Simulation summary

crystal, symmetry, system, theory, remark, atomic volume [A^3/atom], observed
diplatinum silicide (Pt2Si), I4/mmm, -, CHGNet 0.3.0 (machine-learned potential), doubtful, 15.8, volume 15.49 Å³/atom (diffraction)
D023 MnPd3, I4/mmm, spins ferromagnetic, PBEsol, -, 14.4, MnPd3 (I4/mmm): volume 14.83 Å³/atom (diffraction)